DFT results

Crystal & Space group & System & Functional & Remark & Result & lab value \\
\hline
TaZrCN & R-3m, no. 166 & - & SevenNet-0 (machine-learned potential) & - & lowest optical phonon at the zone centre (negative if imaginary) 56.51 cm⁻¹ & - \\
PdNi3 & I4/mmm & - & DFT-r2SCAN & - & density of states within about 0.2 eV of the Fermi level 1.271 states/eV per atom; spin polarisation near the Fermi level -81.91 %; shear modulus (Hill average) 86.87 GPa; Young's modulus (Hill average) 228.3 GPa; elastic constant C11 284.6 GPa; elastic constant C12 165.6 GPa & - \\
ordered In$_2$P$_{0.5}$Sb$_{0.5}$Bi & I-4, no. 82 & - & PET-OMAD-S (machine-learned potential) & - & shear modulus (Hill average) 17.74 GPa; Young's modulus (Hill average) 46.49 GPa; elastic constant C11 56.23 GPa; elastic constant C12 33.68 GPa; elastic constant C13 33.02 GPa; elastic constant C33 55.55 GPa & - \\
BiSe2 & P-1 & at 1 GPa & HSE06+D3(BJ) & - & calculated band gap 0.82 eV & - \\
ordered AgAlS$_{0.5}$Te$_{1.5}$ & P1, no. 1 & P1 site ordering, fraction of unlike pairs = 50% & DFT-HSE06 & - & volume 28.2 Å³ per atom & - \\
Cd2Zn3Ga3 & R32 & - & DFT-PBEsol & - & volume 17.6 Å³ per atom & - \\
AlGa3O6 & R3 & +3% biaxial strain in the (0001) plane & DFT-r2SCAN & - & mean electron mass 0.27 electron masses & - \\
TiMn$_2$S$_6$ & C2/m, no. 12 & at 4 GPa & DFT-HSE06 & - & largest spin moment on one atom 3.233 μB & - \\
Ce$_2$GeBr$_2$ & P-3m1, no. 164 & - & rev-vdW-DF2+SOC & - & net moment 0.34 μB per atom & - \\
SiGe$_4$C$_3$ & I-42m, no. 121 & +4.5% (100) biaxial strain & GFN1-xTB (tight binding) & - & energy relative to the unstrained cell 35.23 meV/atom; mean in-plane stress, positive in tension 7.890 GPa & - \\
KLuTe$_2$ & R-3m, no. 166 & - & MACE-MPA-0 (machine-learned potential) & - & volume 34.9 Å³ per atom & - \\
Ti$_2$VSi$_3$ & Amm2, no. 38 & - & AM05 & - & volume 13.6 Å³ per atom & - \\
monoclinic AlNbO$_4$ & - & - & DD-PBE0 & - & calculated smallest direct gap 6.311 eV & - \\
SnSe$_2$ & R-3m, no. 166 & [11-20] axis strained uniaxially by +2% & rev-vdW-DF2 & - & volume 27.1 Å³ per atom & unstrained SnSe2 (P-3m1): volume 25.73 Å³/atom (diffraction) \\
Hf$_4$Ni$_4$BiSb$_3$ & P2$_1$/m, no. 11 & - & r2SCAN+D3(BJ) & - & density 10.15 g/cm³; mean distance to the nearest neighbour 2.561 Å; lattice constant a 8.085 Å; lattice constant b 6.311 Å; lattice constant c 10.57 Å; β of the conventional cell 112.4 ° & - \\
Ag8SbP2 & C2/m & - & PET-OMat-S (machine-learned potential) & without LO-TO splitting & top optical phonon 287 cm⁻¹ & - \\